Simulation summary

When intermetallic Zr2Ni2In (space group P4/mbm) is calculated with DFT-PBE, the V/N is 17.4 Å3/atom.
We ran DFT-PBE on intermetallic AuCu9Ga2 (space group P3m1) (+1.6% biaxial strain in the (0001) plane) and found that its relative change in the (0001) interplanar spacing is -1.486 %.
We ran DFT-PBEsol on ZrSiCSn (space group Pmm2) (remark: doubtful: it includes the strain energy of another functional's geometry) and found that its formation enthalpy is 0.31 eV atom⁻¹.
We ran HSE06@PBE on Pb2BiTaO6 (lead bismuth tantalum oxide) (space group Pmm2) and found that its calculated band-gap energy is 2.31 eV.
When WC-type HfS (space group P-6m2) is calculated with DFT-r2SCAN (remark: without LO-TO splitting), the ω_max(Γ) is 318 cm⁻¹.
We ran PET-MAD-S 1.6 (machine-learned potential) on L10 NiZn (space group P4/mmm) and found that its lowest ω_opt(Γ) (< 0 if imaginary) is 227.4 cm⁻¹.
When LiAlO2 (lithium aluminum oxide) (space group R-3m) is calculated with DFT-PBE, the CBM effective mass is 0.46 m₀.
When ScIn2GaO6 (space group R3) (-3% biaxial strain in the (0001) plane) is calculated with DFT-PBE, the V/N is 11.7 Å3/atom.
We ran DFT-r2SCAN on intermetallic LiPd2Pb (space group Fm-3m) and found that its density of states within about 0.2 eV of the Fermi energy is 0.401 states/eV per atom, its average Fermi velocity is 8.429 10⁵ m/s, its elastic stiffness constant C11 is 98.39 GPa, its elastic stiffness constant C12 is 103.3 GPa and its elastic stiffness constant C44 is 39.02 GPa.
We ran SevenNet-0 (machine-learned potential) on Hf6C5N (space group P-3m1) and found that its V/N is 12.4 Å3/atom.
We ran DFT-PBEsol on LaZrNO2 (space group I2_12_12_1) and found that its formation enthalpy is -2.88 eV atom⁻¹.
In the lab, unstrained ZrTiO4 (alloy, Pbcn) shows a band gap of 3.65 eV (diffuse reflectance at room temperature). We ran DFT-PBE on ZrTiO4 (zirconium titanium oxide) (space group Pmmm) (+1% uniaxial strain along [001]) and found that its calculated band-gap energy is 1.83 eV.
We ran DFT-r2SCAN on Hf2Zr2C3N (space group R-3m) (-2.4% biaxial strain in the (0001) plane) and found that its density of states within about 0.2 eV of the Fermi energy is 0.164 states/eV per atom.
When PtS2 (platinum sulfide) (space group P6_3mc) (on the lattice of SnS2) is calculated with PBE+D3(BJ) (remark: doubtful), the static dielectric constant κ is 12.6.
We ran PET-MAD-S 1.6 (machine-learned potential) on Na4SSe (space group P4/mmm) (+2% biaxial strain in the (001) plane, other dimensions held) (remark: without LO-TO splitting) and found that its ω_max(Γ) is 233 cm⁻¹.
In experiments on PtSb2 (Pa-3), the highest zone-centre phonon is 202 cm⁻¹ (single crystal, 295 K, far-infrared reflectivity). We ran DFT (LDA) on PtSb2 (platinum antimonide) (space group P-3m1) (remark: without LO-TO splitting) and found that its ω_max(Γ) is 156 cm⁻¹.
As measured, RbCl (Fm-3m) has a static permittivity of 4.91. We ran DFT-PBEsol on rock-salt RbCl (space group Fm-3m) and found that its static dielectric constant κ is 5.3.
We ran DFT-PBE on B2Nb2SO7 (space group Cm) and found that its mh* (harmonic average over directions) is 1.300 m₀.
We ran DFT-PBEsol on TiWSi4 (titanium tungsten silicide) (space group Amm2) (-1% uniaxial strain along [100]) and found that its maximum first-shell bond length around titanium is 2.690 angstrom and its mean lateral strain ε_lat is 0.383 %.
When HfZrVS6 (hafnium zirconium vanadium sulfide) (space group P3m1) (on the lattice of HfZrVSe6) is calculated with PBE+D3(BJ), the net spin moment is 0.11 μ_B/atom.
We ran HSE06@PBE on Al2PAs (space group R3m) (+2.4% biaxial strain in the (0001) plane, other dimensions held) and found that its calculated band-gap energy is 2.14 eV.
We ran DFT-PBEsol on TaW (space group Cmmm) (-3.6% biaxial strain in the (100) plane) and found that its density of states within about 0.2 eV of the Fermi energy is 0.629 states/eV per atom, its average Fermi velocity is 7.264 10⁵ m/s, its strain energy is 58.03 meV atom⁻¹ and its mean in-plane stress σ∥ (positive = tensile) is -16.52 GPa.
We ran CHGNet 0.3.0 (machine-learned potential) on HgZn3S4 (space group P-4m2) (+2.4% biaxial strain in the (001) plane) and found that its lowest ω_opt(Γ) (< 0 if imaginary) is 44.05 cm⁻¹.
When HfTi2N3 (space group P-3m1) is calculated with DFT-r2SCAN, the density of states within about 0.2 eV of the Fermi energy is 0.335 states/eV per atom.